First-principles data

When monoclinic GaMn$_{16}$Ge in C2/m is calculated with PET-OMat-S (machine-learned potential), the V/N is 11.2 Å3/atom.
When trigonal Ni$_{2}$Au$_{7}$ in P$\bar{3}$1m (-1% uniaxial strain along [1-100]) is calculated with HSE06 hybrid DFT, the V/N is 16.1 Å3/atom.
When trigonal Sn$_{2}$Ag$_{2}$Ca$_{3}$As$_{4}$ in P$\bar{3}$m1 is calculated with rev-vdW-DF2, the electronic DOS in a window of about ±0.4 eV centered on the Fermi energy is 0.161 states/eV per atom.
When monoclinic Al$_{2}$Ag$_{2}$SeS$_{3}$ in C2 is calculated with PET-MAD-S 1.6 (machine-learned potential), the formation energy per atom is -0.88 eV per atom.
When TiSnPt2S8 in C2/m is calculated with HSE06 hybrid DFT, the theoretical energy gap is 1.20 eV.
When orthorhombic RbCs$_{3}$OBr$_{2}$ in Immm is calculated with HSE06 hybrid DFT, the V/N is 42.1 Å3/atom.
We ran GGA-PBEsol on rhombohedral K$_{5}$H$_{4}$Cl in R$\bar{3}$m (remark: without LO-TO splitting) and found that its ω$_{max}$(Γ) is 749 cm⁻¹.
When LiIn2Se3I in Cm is calculated with MGGAC, the theoretical energy gap is 2.46 eV.
When cubic SnTi$_{3}$ in Pm$\bar{3}$m (+1.12% shear strain between [110] and [001]) is calculated with GGA-PBEsol, the electronic DOS in a window of about ±0.2 eV centered on the Fermi energy is 1.458 states/eV per atom, the strain energy is 0.637 meV/atom and the shear stress is 1.037 GPa.
We ran AM05 on ZnV2O4 in I41/amd (at 6 GPa) and found that its net magnetization is 0.00 μB/atom.
We ran PBEsol0 on rhombohedral GeCl$_{3}$ in R$\bar{3}$ (at 4 GPa) and found that its theoretical direct band gap is 5.747 eV and its 50th-percentile optical transition energy is 10.94 eV.
We ran HSE06 hybrid DFT on tetragonal beryllium sulfide (BeS) in P4$_{2}$/mnm and found that its V/N is 14.9 Å3/atom.
We ran r2SCAN meta-GGA on cubic ZnCuZr$_{6}$ in Pm$\bar{3}$ and found that its electronic DOS in a window of about ±0.2 eV centered on the Fermi energy is 1.069 states/eV per atom.
We ran vdW-DF-cx on anti-K2NiF4-type Ca$_{4}$As$_{2}$O (+1.5% biaxial strain in the (100) plane, other dimensions held) and found that its direction-averaged hole mass m$_{h}$ (harmonic mean) is 0.314 m₀.
When rhombohedral CdLa$_{3}$O$_{4}$ in R$\bar{3}$m (on the lattice of Cm3CdO4) is calculated with HSE06 hybrid DFT, the electronic DOS in a window of about ±0.4 eV centered on the Fermi energy is 0.258 states/eV per atom.
We ran vdW-DF-C09 on hexagonal Al$_{3}$Au$_{2}$IrHf$_{3}$ in P$\bar{6}$2m (at 4 GPa) and found that its electronic DOS in a window of about ±0.2 eV centered on the Fermi energy is 0.492 states/eV per atom.
When NaPdAu3C6N6 in P312 (at 16 GPa) is calculated with r2SCAN meta-GGA, the a-axis length is 5.481 Å, the unit-cell edge length c is 8.300 Å, the density is 6.739 g cm⁻³, the mean nearest-neighbour (NN) spacing is 1.423 Å, the shortest Pd–X distance (X in the first shell) is 2.091 Å and the maximum distance from Pd to its first-shell neighbors is 2.091 Å.
We ran DFT-LDA on trigonal Mo$_{3}$TaS$_{7}$Te in P3m1 (remark: doubtful: it includes the strain energy of another functional's geometry) and found that its formation energy per atom is -1.00 eV per atom.
We ran G0W0+BSE on C2H12F6N6Ti in C2/m (-1.2% biaxial strain in the (001) plane) and found that its binding energy E$_{b}$ of the lowest-energy direct exciton is 1.467 eV and its RI at 589 nm (incl. excitons) is 1.480.
We ran HSE06 hybrid DFT on monoclinic Mn$_{8}$Te$_{3}$Se$_{5}$ in Cm (on the lattice of Zn8Te3Se5) and found that its net magnetization is 2.50 μB/atom.
When monoclinic Au$_{2}$Ni$_{8}$Fe in C2/m is calculated with GGA-PBEsol, the electronic DOS in a window of about ±0.4 eV centered on the Fermi energy is 1.162 states/eV per atom, the spin polarization ratio near the Fermi energy is -54.51 % and the largest atomic spin magnetic moment is 2.799 Bohr magnetons.
When cubic YOH in F$\bar{4}$3m (on the lattice of LaOH) is calculated with HSEsol, the effective mass of electrons is 0.63 m₀.
We ran HSE06+BSE on akimotoite (magnesium metasilicate) (+1.5% biaxial strain in the (11-20) plane) and found that its reflectivity R(λ = 589 nm) is 8.102 %, its index of refraction at 589 nm is 1.796, its index of refraction at 193 nm is 2.101 and its extinction coefficient at 193 nm is 0.000. Experiment gives unstrained MgSiO3 (clinoenstatite) a refractive index of 1.66 (at 589 nm, single value).
We ran GGA-PBEsol on rhombohedral RuZr$_{4}$ in R$\bar{3}$m and found that its frequency of the lowest Γ-point optical mode (negative values denote imaginary frequencies) is 113.3 cm⁻¹, its reflectivity R(λ = 589 nm) is 58.38 %, its index of refraction at 589 nm is 3.591, its index of refraction at 193 nm is 0.915 and its extinction coefficient at 193 nm is 2.436.
We ran r2SCAN meta-GGA on rhombohedral Sc$_{4}$ZnAs$_{4}$S in R3m and found that its effective mass of electrons is 3.91 m₀.
We ran GGA-PBEsol on tetragonal SnMg$_{2}$S$_{4}$ in I$\bar{4}$2m (+1.2% biaxial strain in the (100) plane) and found that its theoretical direct band gap is 2.329 eV. When unstrained SnMg2S4 (orthorhombic, Pnma) is measured, the band gap is 2.05 eV (approximate).
When okayamalite (Ca$_{2}$B$_{2}$SiO$_{7}$) (+1% uniaxial strain along [100]) is calculated with GGA-PBEsol, the V/N is 10.1 Å3/atom. In experiments on unstrained Ca2B2SiO7 (P-421m), the volume is 10.19 Å³/atom (diffraction).
When L10 RhV is calculated with PBEsol+SOC, the theoretical energy gap is 0.00 eV.
When Hf2TaWS8 in P3m1 is calculated with rVV10, the V/N is 20.9 Å3/atom.
We ran r2SCAN meta-GGA on LaPtAuGa2 in P4/nmm and found that its theoretical energy gap is 0.00 eV.
We ran GGA-PBEsol on monoclinic WSnO$_{5}$ in C2 and found that its formation energy per atom is -1.92 eV per atom.
We ran DFT-LDA on hexagonal CuRbSe in P6$_{3}$/mmc and found that its theoretical energy gap is 0.20 eV.